formula; space group; method; a-axis length [angstrom]; cell length b [angstrom]; unit cell dimension c [angstrom]; measured
orthorhombic CoTe2; Pnnm; GGA-PBE; 5.341; 6.299; 3.921; a = 5.318, b = 6.319 Å (orthorhombic marcasite, single crystal, 293 K, Pnnm setting, single-crystal X-ray diffraction, on the paper's own axes)